DFT results

Mg3ZnO4 (P3m1) was studied in LDA, where its mean atomic volume equals 12 Å3/atom.
Within PBE, Ga4AlN5 (I-4m2) is found to have a mass density of 5.412 g/cm³, a nearest-neighbor distance averaged over all atoms of 1.950 Å, an a-axis lattice constant of 3.198 Å, a lattice constant c of 22.56 Å and an avg. NN distance at the N site (4 neighbors) of 1.957 Å.
When unstrained BN (F-43m) is measured, the volume is 5.91 Å³/atom (diffraction). Within non-SCC DFTB (tight binding), w-boron nitride (No. 186) (+1.5% uniaxial strain along [11-20]) is found to have a mean atomic volume of 6 Å3/atom.
Within PBE, Nb2SiC (P4/mmm) is found to have an elastic constant C13 of 73.82 GPa, an elastic constant C33 of 435.9 GPa, an elastic constant C44 of 74.20 GPa, a Poisson's ratio (Hill) of 0.264, a longitudinal wave velocity of the polycrystalline aggregate of 7.210 km s⁻¹ and a shear sound speed (polycrystalline) of 4.086 km s⁻¹.
Experimentally, Ca6SiGeO2 (alloy, Pnma) has a band gap of 0.84 eV (diffuse reflectance). Within PBEsol, Ca6SiGeO2 (Imm2) (remark: doubtful: the gap is so narrow that the bands may be crossed or inverted) is found to have a calculated VBM–CBM gap of 0.1 eV.
scandium orthotantalate (No. 115) was studied in PBE (remark: doubtful), where its electron effective mass equals 0.68 m_e.
PbSiCSn (No. 160) was studied in PBE (remark: doubtful: it includes the strain energy of another functional's geometry), where its enthalpy of formation equals 0.2 eV per atom.
HfGe2TaO8 (No. 21) was studied in LAK (remark: doubtful: it includes the strain energy of another functional's geometry), where its enthalpy of formation equals -2.5 eV per atom.